Simulation summary

compound & symmetry & case & method & atomic volume [Å³/atom] & experiment \\
\hline
NiAs-type CuSn & No. 194 & - & r²SCAN & 18.6 & volume = 19.33 Å³/atom (diffraction) \\
TaTiCN & No. 123 & - & MACE-MPA-0 (machine-learned potential) & 10.3 & - \\
half-Heusler FeTaSb & No. 216 & - & PBEsol & 17.0 & - \\
calcium magnesium nitride & No. 164 & - & PBEsol & 13.0 & - \\
Al5NbTi2 & No. 123 & - & PET-OMAD-S (machine-learned potential) & 15.8 & - \\
ordered In0.5Al0.5P & No. 156 & +0.8% (0001) biaxial strain & GFN1-xTB (tight binding) & 24.1 & - \\
Tl3TaS4 & I-43m & - & MACE-MPA-0 (machine-learned potential) & 29.2 & volume = 28.20 Å³/atom (diffraction) \\
Al3GaAs4 & P-43m & - & PBEsol & 22.9 & - \\